Calculated properties

## beta-quartz SiO2
HSE06 results
calculated smallest direct gap: 7.472 eV
experiment: SiO2 (P42/mnm): optical gap = 8.75 eV (single crystal, 290 K, optical absorption threshold)

## Ga4TeSe2S [P3m1], P3m1 order with 12% unlike pairs
r2SCAN+D4 results
remark: doubtful: it includes the strain energy of another functional's geometry
energy of formation: -0.60 eV per atom

## TiNbRu2 [P4/mmm, no. 123]
MACE-MPA-0 (machine-learned potential) results
shear modulus (Hill average): 72.50 GPa
Young's modulus (Hill average): 196.1 GPa
elastic constant C11: 363.6 GPa
elastic constant C12: 119.2 GPa
elastic constant C13: 175.3 GPa
elastic constant C33: 326.4 GPa

## LiBi [P4/mmm, no. 123]
PW91 results
volume: 24.2 Å³ per atom

## face-centered cubic Pt
EAM (force field) results
volume: 15.1 Å³ per atom
experiment: volume = 15.09 Å³/atom (diffraction)

## InGa3As3Sb [Pmm2, no. 25]
r2SCAN results
calculated band gap: 0.00 eV

## MgSn5O6 [P4mm, no. 99], +1.6% isotropic strain within the (001) plane
SevenNet-0+D3(BJ) (machine-learned potential) results
volume: 17.9 Å³ per atom

## Ag2CdIn [Pmm2, no. 25]
PBE results
transverse speed of sound in a polycrystal: 1.496 km/s
elastic Debye temperature: 184.1 K

## tetragonal perovskite PbTiO3, +1.6% isotropic strain within the (001) plane
PET-MAD-S 1.6 (machine-learned potential) results
volume: 12.9 Å³ per atom
experiment: unstrained PbTiO3 (P4mm): volume = 12.63 Å³/atom (diffraction)

## PdAgAl4 [P4/mmm, no. 123]
PBE results
volume: 18.5 Å³ per atom

## InGaN2 [P-4m2, no. 115]
LDA results
elastic Debye temperature: 476.9 K

## Cr2Te3 [R-3, no. 148], +2.4% strain applied along the [0001] axis
LDA results
calculated band gap: 0.00 eV

## SiGe [Pmma, no. 51], (001)-plane biaxial strain: +1%, cell clamped out of plane
r2SCAN results
calculated band gap: 0.52 eV
experiment: Si0.5Ge0.5 (alloy, amorphous): optical gap = 1.45 eV (film, hydrogenated a-Si,Ge:H, about 50 at.% Ge, glow discharge, Tauc plot)

## wurtzite InP [P63mc], +2% biaxial strain in the (0001) plane
PET-OMAD-S+D3(BJ) (machine-learned potential) results
lowest optical phonon at the zone centre (negative if imaginary): 53.54 cm⁻¹

## NaAuC2N2 [R-3, no. 148], at 2.5 gigapascals
r2SCAN results
mean electron mass: 0.17 electron masses

## CdZnO2 [R3m, no. 160], +2% strain applied along the [0001] axis
PBEsol results
volume: 13.8 Å³ per atom